Computed values

Ho1 Li4 Se8 Sm3 [No. 166] / HSE06 (remark: 4f levels left out) / calculated electronic band gap: 2.20 eV
Ba2 Se5 V1 [No. 8] / r2SCAN+rVV10 / calculated electronic band gap: 0.00 eV
Ce4Te3S4 [C2/m] / HSE06 / calculated electronic band gap: 2.38 eV
Sb1 Se6 Tl3 Y2 [No. 12] / HSE06 / calculated electronic band gap: 1.04 eV
Ho2 Lu1 N3 [No. 164] / HSE06 (remark: 4f levels left out) / calculated electronic band gap: 0.87 eV
ZnAl2Se4 [Fd-3m] / HSE06 / calculated electronic band gap: 2.50 eV [experiment: ZnAl2Se4 (I-4): band gap = 3.52 eV (13 K, optical energy gap)]
Br6 In1 Sr1 Tm1 [No. 163] / r2SCAN+rVV10 (remark: 4f levels left out) / calculated electronic band gap: 3.37 eV
Mg1 Nb3 S6 [No. 182] / HSE06 / calculated electronic band gap: 0.00 eV
Ac1 Cs2 I6 Na1 [No. 225] / HSE06 / calculated electronic band gap: 4.65 eV
Cl5 Cs1 Pu2 [No. 71] / HSE06 / calculated electronic band gap: 1.07 eV
CsLiPb2Cl6 [P1] / HSE06 / calculated electronic band gap: 3.74 eV
CsYHgSe3 [Cmcm] / HSE06 / calculated electronic band gap: 2.36 eV [experiment: band gap = 2.54 eV (orthorhombic, single crystal, (001) face, measured on (001) crystal face)]
Y6Sb2As3Te [C2/m] / r2SCAN+rVV10 / calculated electronic band gap: 0.00 eV
As4 Cd1 Ga4 S1 [No. 160] / GW (G0W0@r2SCAN) / calculated electronic band gap: 1.33 eV
Ge1 Hf1 Hg1 O5 [No. 15] / HSE06 / calculated electronic band gap: 3.53 eV
Ag1 Ca1 La1 S3 [No. 63] / r2SCAN / calculated electronic band gap: 2.16 eV
Ge1 Ni2 Se4 [No. 62] / HSE06 / calculated electronic band gap: 1.77 eV
In12 Ir7 Sr2 [No. 174] / r2SCAN / calculated electronic band gap: 0.00 eV
CaV2O6 [C2/m] / HSE06 / calculated electronic band gap: 4.12 eV
K2 Pu1 Sb1 Te4 [No. 10] / r2SCAN+rVV10 / calculated electronic band gap: 0.79 eV
Sc2Pd3Au3 [R32] / r2SCAN / calculated electronic band gap: 0.00 eV
F4 Fe1 Rb2 [No. 139] / HSE06 / calculated electronic band gap: 3.59 eV
Ag1 Co4 Sc1 [No. 216] / HSE06 / calculated electronic band gap: 0.00 eV
Au1 Na2 O2 Rb1 [No. 58] / HSE06 / calculated electronic band gap: 3.46 eV